Simulation summary

compound	symmetry	system	theory	remark	result	measured
Sc3PbC	Pm-3m, cubic	-	DFT-r2SCAN	-	B0 103 GPa	-
Cu2ZnGeTe4	I-42m	+1% biaxial strain in the (100) plane	DFT-r2SCAN	-	volume 27.4 Å3/atom	-
TiNb3N2	Imm2, orthorhombic	-	LAK	-	calculated VBM–CBM gap 0.00 eV	-
TaWSi4	Cmmm, orthorhombic	-2.25% uniaxial strain along [001]	DFT-r2SCAN	-	D(E) averaged from about 0.2 eV below to about 0.2 eV above EF 0.226 states/eV per atom; energy difference ΔE with respect to the unstrained lattice 10.32 meV/atom; uniaxial stress σ (positive in tension) -10.51 GPa	-
NaFeSn2O6	C2/c	spins alternating (001) planes	DFT-PBEsol	-	volume 13.9 Å3/atom	-
GaAlN2	P3m1, trigonal	P3m1 order with 17% unlike pairs	DFT-PBEsol	-	formation energy per atom -1.05 eV per atom	-
CoNiO2	R-3m	+0.75% uniaxial strain along [0001]	DFT-PBEsol	-	D(E) averaged from about 0.2 eV below to about 0.2 eV above EF 0.582 states/eV per atom; average electron speed at the Fermi level 1.495 10⁵ m/s; spin polarization around the Fermi energy -98.90 %; largest on-site spin moment 2.302 μB; energy difference ΔE with respect to the unstrained lattice 0.156 meV/atom; uniaxial stress σ (positive in tension) 1.177 GPa	-
AuAg2	I4/mmm, tetragonal	on the lattice of AuCu2	DFT-PBEsol	-	mean NN distance 2.576 Å; average distance from the Ag site to its 14 nearest neighbors 2.755 Å	-
YCo3	R-3m, rhombohedral	-0.8% biaxial strain in the (0001) plane	DFT-PBEsol	-	a 4.847 Å; lattice parameter c 24.16 Å; ρ_calc 8.075 g/cm³; mean NN distance 2.502 Å; shortest center-to-vertex distance in the Y coordination polyhedron 2.799 Å; maximum distance from Y to its first-shell neighbors 3.373 Å	unstrained YCo3 (R-3m): a = 5.018, c = 24.384 Å (diffraction)
GeCO4	Cc	-	DFT-PBE	-	volume 12.7 Å3/atom	-
NbSSe	-	ultrathin sheet, -1% biaxial strain in its plane	DFT-PBE	doubtful	E_vac − EF 5.59 eV	-
Ta2NbN3	P3, trigonal	-2.4% uniaxial strain along [11-20]	SevenNet-0 (machine-learned potential)	-	energy difference ΔE with respect to the unstrained lattice 3.393 meV/atom; uniaxial stress σ (positive in tension) -3.840 GPa	-
Y2TaNbO8	P2, monoclinic	-1.5% uniaxial strain along [010]	DFT-PBE	-	calculated Eg^dir 3.788 eV	-
B5AlN6	P31m	-	vdW-DF-cx	-	calculated VBM–CBM gap 5.16 eV	-
wurtzite aluminum antimonide	-	-	DFT-PBE	-	frequency of the lowest Γ-point optical mode (negative values denote imaginary frequencies) 47.62 cm⁻¹	-
In2GeSiO7	Cm, monoclinic	+1.2% biaxial strain in the (001) plane	DFT-PBE	-	CBM effective mass 0.28 m_e	-
InScN2	Cm	-	DFT-r2SCAN	-	volume 14.9 Å3/atom	-
CuAu-I ordered InGaAs2	P-4m2	-0.75% biaxial strain in the (001) plane	DFT-PBE	-	volume 26.4 Å3/atom	-
Zr2Si4CGe5	P3m1, trigonal	-	PET-OMat-S (machine-learned potential)	-	frequency of the lowest Γ-point optical mode (negative values denote imaginary frequencies) 20.28 cm⁻¹	-
CrMn2ScN	P4/mmm, tetragonal	-	rSCAN	-	D(E) averaged from about 0.2 eV below to about 0.2 eV above EF 0.597 states/eV per atom; spin polarization around the Fermi energy -41.89 %; largest on-site spin moment 2.290 μB	-
CdBe3SSe3	R3m, rhombohedral	-	DFT (LDA)	-	θD from the mean sound velocity 359.8 K	-
CuSn4	Ccce	+1.5% biaxial strain in the (010) plane	DFT-PBEsol	doubtful: the k-mesh, or the interpolation on it, may be too coarse	volume 23.6 Å3/atom	-
silver	-	at 9 GPa	DFT (LDA)	-	D(E) averaged from about 0.2 eV below to about 0.2 eV above EF 0.246 states/eV per atom; average electron speed at the Fermi level 14.65 10⁵ m/s	-
SnGeO4	-	sheet, +1.6% uniaxial strain along a shortest lattice vector	DFT-PBEsol	-	energy difference ΔE with respect to the unstrained lattice 2.635 meV/atom; in-plane uniaxial stress (+ tensile, − compressive) 2.067 N/m	-